| Crystal | Space group | Case | Theory | Result | observed |
|---|---|---|---|---|---|
| monoclinic ScAl6C2Te2 | #6 | on the lattice of ScRh6C2Te2 | LDA | density of states within about 0.4 eV of the Fermi level 0.284 states/eV per atom | - |
| monoclinic SnGeGaSb3Te8 | #6 | +2.4% uniaxial strain along [010], other dimensions held | PBE+D3(BJ) | density of states within about 0.4 eV of the Fermi level 0.415 states/eV per atom; uniaxial stress, positive in tension 1.677 GPa | - |
| cubic aluminum indium phosphide AlIn3P4 | #215 | - | HSE06@PBE | computed smallest direct gap 1.986 eV | AlIn3P4 (alloy, P63mc): band gap = 2.05 eV (nanostructure, 300 K, cathodoluminescence) |
| cubic Ag2O | - | +1.2% shear strain between [001] and [110] | r²SCAN | lowest optical phonon at the zone centre (negative if imaginary) 44.72 cm⁻¹ | - |